DFT results

[MACE-MPA-0 (machine-learned potential)] monoclinic Al2AsSb [Cm], Cm order with 61% unlike pairs: average volume per atom = 26.3 Å³ per atom
[WC] trigonal Al3P2As [P3m1]: directionally averaged hole effective mass (harmonic mean) = 0.311 mₑ
[PBE] cubic AlLaO3: average volume per atom = 11.1 Å³ per atom; vs measured: volume = 11.11 Å³/atom (diffraction)
[PBE] hexagonal YBe2N2Cl [P-6m2], +0.8% biaxial strain in the (0001) plane: a = 3.149 Å, length of lattice vector c = 8.424 Å, crystal density = 3.911 g/cm3, average nearest-neighbor distance = 2.023 Å, shortest center-to-vertex distance in the Y coordination polyhedron = 2.381 Å, first-shell Y bond distance (max.) = 2.381 Å